Benchmark for kagome-staircase Mn3V2O8

Volume: measured: 11.96 Å³/atom (153 K, diffraction); 11.99 Å³/atom (diffraction) | calculated: r2SCAN+U+rVV10 11.75 Å³/atom; r2SCAN+U 11.9 Å³/atom; PBE+U 12.5 Å³/atom; r²SCAN 11.64 Å³/atom
Bulk modulus: measured: 106 GPa (high-pressure X-ray diffraction to 12 GPa); 116 GPa (high-pressure XRD to 12 GPa) | calculated: r2SCAN+U 113 GPa; r2SCAN+U+rVV10 115 GPa; r²SCAN 113 GPa